Computed values

With PBE, we obtain for Mg4S2SeTe (Imma) (Imma configuration, 62% heteroatomic pairs) a mean electron mass of 0.27 electron masses.
Calculations on SiZrTa2O8 (P-4m2) with MACE-MPA-0 (machine-learned potential) yield a volume of 11 Å³ per atom.
With PBEsol, we obtain for TiHf2CN2 (P-3m1) an energy of formation of -1.6 eV per atom.
Calculations on 2H-carborundum with optB88-vdW yield an elastic Debye temperature of 1152 K. Measurements on SiC (3C, F-43m) find a Debye temperature of 1200 K (300 K).
Calculations on WRuGeSi3 (P4mm) with PBEsol yield a density of states at the Fermi level of 0.445 states/eV per atom.
With PBE, we obtain for Ba2ZrTiO6 (Fm-3m) (at 20 GPa) a mean electronic relative permittivity of 5.588.
Calculations on ScAlAs2 (P4/mmm) with PET-OMat-S (machine-learned potential) yield a volume of 20 Å³ per atom.
With MACE-MPA-0 (machine-learned potential), we obtain for ferroelectric lithium metaniobate ((0001) biaxial strain, ε = +0.75%) an energy relative to the unstrained cell of 0.774 meV/atom and a mean in-plane stress, positive in tension of 1.467 GPa.
Calculations on Zr3TiN4 (Pm-3m) with PET-OMat-S (machine-learned potential) yield an energy of formation of -1.8 eV per atom.
Calculations on Cd2Sn2Se3S (I4/mmm) (at 1 GPa) with HSEsol yield a calculated band gap of 0.0 eV.
Calculations on Cd3Al (P-6m2) with revPBE (remark: doubtful) yield a density of states within about 0.2 eV of the Fermi level of 0.348 states/eV per atom and a mean Fermi velocity of 8.913 10⁵ m/s.
With PBEsol, we obtain for RuNiSi2 (P4/mmm) (at 3 GPa) (remark: without LO-TO splitting) a top optical phonon of 460 cm⁻¹.
With PBE, we obtain for WGeSi2O8 (Pm) a volume of 9 Å³ per atom.
With PBE, we obtain for wurtzite gallium mononitride (P6_3mc) (at 10 GPa) (remark: doubtful: it includes the strain energy of another functional's geometry) an enthalpy relative to the P63/mmc structure of -223.9 meV/atom.
With CHGNet 0.3.0 (machine-learned potential), we obtain for BaSrZrTiO6 (Pmmm) (under uniaxial strain of -0.8% in the [010] direction) a volume of 14 Å³ per atom.
With LDA, we obtain for tetragonal germanium(IV) oxide (remark: doubtful) a calculated smallest direct gap of 1.864 eV. In experiments on it, the band gap is 4.68 eV (rutile, 10 K, optical absorption).